formula; symmetry; functional; result; observed
Co4Li7O11; P1; r2SCAN+U; formation enthalpy -1.64 eV atom⁻¹; -
Ta4CPS; R-3m; r2SCAN+rVV10; formation enthalpy -0.81 eV atom⁻¹; -
stannite CdCu2GeTe4; -; HSEsol; magnetization M 0.00 Bohr magnetons per atom; -
RbCaO3H3; R3; optB86b-vdW; calculated direct band gap 3.89 eV; -
NaCrH4; P21/c; HSE; calculated direct band gap 2.56 eV; -
FeRbO2; Ama2; r²SCAN; "mass density 3.79 g/cm3; energy relative to competing phases 13 meV atom⁻¹; cohesive energy 4.55 eV atom⁻¹"; -
Cr2LiF6; C2; r²SCAN; "maximum on-site magnetic moment 3.11 μ_B; magnetisation μ0M 0.83 T; min(E_non-FM) − EFM 4 meV per magnetic atom"; -
Mn2KH5; P-62m; r²SCAN; "mass density 2.66 g/cm3; energy relative to competing phases 67 meV atom⁻¹; cohesive energy 2.45 eV atom⁻¹"; -
InGaI2; Pmma; r²SCAN; magnetization M 0.00 Bohr magnetons per atom; -
Cu2LiP; P-3m1; r²SCAN; mean atomic volume 12.9 Å3/atom; -
Li4GeO4; I-4; a learned potential, on a structure that the potential relaxed and DFT didn't; "volume after relaxation with a machine-learning interatomic potential instead of DFT 11.98 Å3/atom; MLIP formation energy (MLIP-relaxed structure, no DFT relaxation) -2.201 eV atom⁻¹; machine-learned force field energy above the hull of competing phases (MLFF-optimised geometry, not optimised by DFT) 82 meV atom⁻¹"; Li4GeO4 (Cmcm): volume = 9.60 Å³/atom (diffraction)
EuGeSi; P-3m1; r²SCAN; "maximum on-site magnetic moment 6.77 μ_B; magnetisation μ0M 0.00 T; magnitude of the spin polarization at the Fermi level 0.0 %; min(E_non-FM) − EFM -17 meV per magnetic atom"; -